First-principles data

At the optB88-vdW level, SiSn (P63mc) (remark: doubtful: the gap is so narrow that the bands may be crossed or inverted) shows a calculated energy band gap of 0.10 eV.
At the DFT-PBE level, Ag3V (Pm-3m) shows a lowest optical-branch frequency at the BZ center (negative for an imaginary mode) of 104.4 1/cm.
According to DFT (LDA), Zn2MgO3 (P3m1) (+1.5% biaxial strain in the (10-10) plane, other dimensions held) has a CBM effective mass of 0.23 mₑ.
According to DFT-PBE, Zr3Si3N8 (P-6) (-0.8% biaxial strain in the (0001) plane) has a calculated E_g^dir of 2.137 eV.
At the DFT-PBEsol level, 19H-silicon carbide shows a formation energy of -0.27 eV/atom. Experimentally, SiC (F-43m) has a formation enthalpy of -73.1 kJ/mol, or -0.379 eV per atom (give or take 0.033, at 298 K).
According to optB88-vdW, Li2GeS3 (Cc) has an average volume per atom of 20.5 Å^3/atom.
According to LAK, Ga2PSb (P-4m2) (+1.5% biaxial strain in the (001) plane) has a calculated E_g^dir of 0.551 eV.
According to DFT-PBE, lanthanum ferrite (LaFeO3) (R-3c) (spins alternating (0001) planes) has a calculated E_g^dir of 0.805 eV.
According to DFT-r2SCAN, MoWO6 (P21) (-3% biaxial strain in the (001) plane) has an average volume per atom of 13.6 Å^3/atom.
According to SevenNet-l3i5+D3(BJ) (machine-learned potential), Al4TeSeS2 (P3m1) (+1.5% biaxial strain in the (0001) plane, other dimensions held) has a lowest optical-branch frequency at the BZ center (negative for an imaginary mode) of 19.44 1/cm.
According to rev-vdW-DF2, PbGeO2 (Cm) has a mean distance between the lead site and the 4 closest atoms of 2.437 Å.
At the MACE-MPA-0 (machine-learned potential) level, Sn4SSeTe2 (P2/m) shows a modulus of rigidity (Hill average) of 20.28 GPa and an E_VRH of 52.62 GPa.